Computed values

Calculations on NbWO4 (space group Cmmm) (-2.4% biaxial strain in the (001) plane) with PET-MAD-S 1.6 (machine-learned potential) yield an energy relative to the unstrained cell of 22.79 meV/atom and a mean in-plane stress, positive in tension of -12.62 GPa. Calculations on cubic perovskite MoO3Sr with PBE yield a Poisson's ratio (Hill average) of 0.312, a longitudinal speed of sound in a polycrystal of 6.928 km/s, a transverse speed of sound in a polycrystal of 3.618 km/s and an elastic Debye temperature of 515.6 K. In experiments on MoO3Sr (Pm-3m), the Debye temperature is 510 K (polycrystal, 89% dense, from elastic constants, ultrasonic pulse-echo sound speeds). With LDA, we obtain for Mn3SSe2 (space group C2/m) a net magnetic moment of 0.00 μB per atom. With PBEsol, we obtain for V2CN (space group P-3m1) (spins ferromagnetic) a formation energy of -0.77 eV per atom. With r2SCAN, we obtain for AgCu2O4V (space group C2/c, monoclinic) a calculated gap between filled and empty bands at the mesh's k-points, which can be wider than the band gap (0 if under 0.1 eV) of 1.00 eV. Calculations on BiNa3 (space group Fm-3m, cubic) with PBE yield a volume of 29.3 Å³ per atom. With PBE, we obtain for O6ScTi2Y (space group P3m1, trigonal) a lattice constant a of 3.417 Å, a lattice constant c of 11.28 Å, a density of 4.739 g/cm³, a mean distance to the nearest neighbour of 2.110 Å, a shortest distance from Ti to its first shell of neighbours of 2.001 Å and a longest distance from Ti to its first shell of neighbours of 2.084 Å. With MACE-MPA-0 (machine-learned potential), we obtain for BaBiMnP (space group I4/mmm, tetragonal) (-1.5% uniaxial strain along [001]) (remark: not the ground state) a volume of 26.8 Å³ per atom. With PBEsol, we obtain for B4FeNi3 (space group Pm, monoclinic) (+5.4% shear strain between [010] and [001]) a density of states at the Fermi level of 0.434 states/eV per atom, a spin polarisation near the Fermi level of -7.83 %, a largest spin moment on one atom of 0.532 μB, an energy relative to the unstrained cell of 11.32 meV/atom and a shear stress of 8.581 GPa. With MS2, we obtain for B2 CuTi (remark: doubtful) a density of states within about 0.2 eV of the Fermi level of 0.562 states/eV per atom and a spin polarisation near the Fermi level of -12.75 %. Calculations on SrCuOS (space group Pmmm) with PBE yield a volume of 18.5 Å³ per atom. With LDA, we obtain for CoGeMgO4 (space group Imma, orthorhombic) (-0.5% biaxial strain in the (010) plane) a calculated smallest direct gap of 0.276 eV. With LDA, we obtain for half-Heusler ScPdSb (space group F-43m) a calculated smallest direct gap of 1.198 eV. With r2SCAN, we obtain for Co3PtSi4 (space group R3, rhombohedral) a density of 8.753 g/cm³, a mean distance to the nearest neighbour of 2.340 Å, a lattice constant a of 6.351 Å, a lattice constant c of 7.890 Å and a mean distance from the Co site to its 13 nearest neighbours of 2.576 Å. With LDA, we obtain for AlBN2 (space group P3m1, trigonal) (remark: doubtful: it includes the strain energy of another functional's geometry) a formation energy of -0.95 eV per atom. Calculations on FePt2Ni (space group P4/mmm) (+2% uniaxial strain along [001]) with PBEsol yield a mean transverse strain of -0.640 %. With HSE06, we obtain for CdO2Sn (space group Pm, monoclinic) (on the lattice of MgSnO2) a calculated band gap of 0.94 eV. With rSCAN, we obtain for Al2Ga3InN6 (space group Cm, monoclinic) (remark: doubtful: it includes the strain energy of another functional's geometry) a formation energy of -0.89 eV per atom. With WC, we obtain for HoN (space group Fm-3m, cubic) (remark: doubtful) a density of states within about 0.2 eV of the Fermi level of 2.487 states/eV per atom and a spin polarisation near the Fermi level of -96.96 %. Calculations on MgSe2Sn (space group P4mm, tetragonal) with rev-vdW-DF2 yield a volume of 27.3 Å³ per atom. With PBE, we obtain for HfSe8Ti2V (space group P2, monoclinic) a mean distance from the Se site to its 3 nearest neighbours of 2.594 Å. Calculations on Al2GaInN4 (space group P-42m, tetragonal) with PBE yield a volume of 12.2 Å³ per atom. With PBEsol, we obtain for InN2Sc (space group R-3m, rhombohedral) (+3% biaxial strain in the (10-10) plane, other dimensions held) a lowest optical phonon at the zone centre (negative if imaginary) of 96.74 cm⁻¹. Calculations on B3Ca3LiMgN6 (space group R-3m, rhombohedral) (+1.2% biaxial strain in the (0001) plane) with r2SCAN yield a volume of 12.2 Å³ per atom. With r2SCAN, we obtain for AlGa3In4N7P (space group Pm, monoclinic) a calculated band gap of 0.00 eV. With LDA, we obtain for PdS2 (space group Pbca, orthorhombic) (-3% uniaxial strain along [001]) a density of states within about 0.4 eV of the Fermi level of 0.272 states/eV per atom. Calculations on TiPtS4 (space group P2/m) with GW (G0W0 from PBE) yield a calculated band gap of 1.01 eV. With PBEsol, we obtain for FeNi2O4 (space group Fd-3m, cubic) (+1.5% biaxial strain in the (001) plane) (remark: doubtful) a density of states within about 0.4 eV of the Fermi level of 0.765 states/eV per atom, an energy relative to the unstrained cell of 1.248 meV/atom and a mean in-plane stress, positive in tension of 1.656 GPa. Calculations on Fe2MnNi5Pt4 (space group Pmm2, orthorhombic) (+3% uniaxial strain along [100]) with PBEsol yield a longest distance from Ni to its first shell of neighbours of 2.736 Å and a mean transverse strain of -1.031 %. Calculations on cubic O3PbTi with PBE yield a shear modulus (Hill average) of 91.00 GPa, a Young's modulus (Hill average) of 232.5 GPa, an elastic constant C11 of 285.4 GPa, an elastic constant C12 of 118.3 GPa and an elastic constant C44 of 96.37 GPa. Measurements on O3PbTi (Pm-3m) find a C11 of 234 GPa (cubic paraelectric, 783 K) and a C44 of 62 GPa (cubic paraelectric, 783 K). Measurements on O3PbTi (P4mm) find a Young's modulus of 81 GPa (298 K). Calculations on Al5As8In3 (space group P3m1, trigonal) with PET-MAD-S 1.6 (machine-learned potential) yield a formation energy of -0.49 eV per atom. Calculations on GaAlO3 (space group R-3) (+2.4% biaxial strain in the (10-10) plane) with HSE06@PBE yield a calculated smallest direct gap of 5.081 eV. In experiments on GaAlO3 (alloy, R-3c), the band gap is 6.45 eV (film, XPS energy-loss onset).